At the DFT (PBEsol) level, HgCdSBr (Cmmm) shows a V/N of 26.6 Å³ per atom.
According to HSEsol, Ba2ZnSi2O7 (C2/c) has a V/N of 14.5 Å³ per atom. Measurements on it find a volume of 14.81 Å³/atom (293 K, diffraction).